DFT-PBE run on ZnTe (zinc telluride) in F-43m (remark: without LO-TO splitting) finished: highest optical phonon frequency at Γ = 167 1/cm; vs experiment: highest zone-centre phonon = 177 cm⁻¹ (zinc blende, single crystal, 300 K, off-resonance Raman)